formula & space group & system & theory & mean atomic volume [Å³/atom] & observed \\
\hline
As1 Ge2 Ni6 & P-62m & without spin polarization & r²SCAN & 12.0 & - \\
Cs2Li2SiO4 & P-1 & - & r²SCAN & 16.0 & - \\
Ba1 Fe1 Mo2 O8 & P-3m1 & - & r²SCAN & 16.8 & - \\
Be1 Cs2 O4 Si1 & C2 & - & r²SCAN+rVV10 & 17.8 & - \\
Au1 Ca1 P1 & P-6m2 & - & r²SCAN & 21.0 & Au1 Ca1 P1 (P63/mmc): volume = 20.47 Å³/atom (diffraction) \\
FeVF6 & R-3 & - & r²SCAN+U & 12.5 & - \\
Au1 Cd1 Cs1 S2 & Cmme & - & GGA-PBE & 30.2 & volume = 27.93 Å³/atom (diffraction) \\
Ba2 N2 Th1 & P-3m1 & - & vdW-DF-cx & 25.4 & - \\
Al1 Cu3 Zr2 & P6_3/mmc & without spin polarization & r²SCAN & 15.6 & - \\
Li8Ta8OS15 & Cm & - & r²SCAN & 15.4 & - \\
ThI3F & C2/m & - & rev-vdW-DF2 & 32.5 & - \\
Al1 Cu4 F15 K4 & Pm & - & r²SCAN & 13.2 & - \\
K2RuO4 (potassium ruthenate(VI)) & P-62m & - & r²SCAN & 15.7 & - \\
Lu1 Ni4 Si1 & Cmmm & - & r²SCAN & 12.9 & - \\
La2H5 & I41/amd & - & r²SCAN & 12.7 & - \\
BeHAsO4·H2O & P1 & - & r²SCAN+rVV10 & 9.8 & - \\
Ca3LaMn3O9 & P1 & - & r²SCAN+U & 12.7 & - \\
CsCl-type zirconium cobalt & - & - & GGA-PBE & 16.3 & volume = 16.09 Å³/atom (diffraction) \\
Ag1 Br3 Cs1 & C222_1 & - & r²SCAN & 33.4 & - \\
Al1 Be1 Sc1 & R-3m & - & GGA-PBE & 15.7 & - \\
Cu1 Dy1 S2 & Pnma & - & r²SCANh & 20.7 & volume = 20.95 Å³/atom (diffraction) \\
Cd1 Mn1 O6 Si2 & C2 & - & r²SCAN+U & 12.0 & - \\
Mg4 Ni2 O11 U2 & P4/mmm & - & r²SCAN+U & 12.4 & - \\
Co1 Fe1 Mo2 N4 & P2_1/m & - & r²SCAN & 9.7 & - \\
Eu1 K1 Li2 Te4 & I4mm & - & r²SCAN+rVV10 & 28.8 & - \\
Ta5ReSe3 & Pmmn & - & r²SCAN+rVV10 & 18.6 & - \\
Li2Au3Zn2 & I213 & - & GGA-PBE & 17.3 & - \\
Be1 Fe4 P1 & I422 & - & GGA-PBE & 10.5 & - \\
Co1 F3 K4 O2 & P4/nmm & - & r²SCAN & 17.0 & - \\
Cs1 F6 K2 Rh1 & F-43m & - & r²SCAN & 17.9 & - \\
Cl3 K1 V1 & P6_3/mmc & - & PBE+U & 26.7 & - \\
Gd5 Mo2 O12 & C2/m & - & GGA-PBE & 13.9 & - \\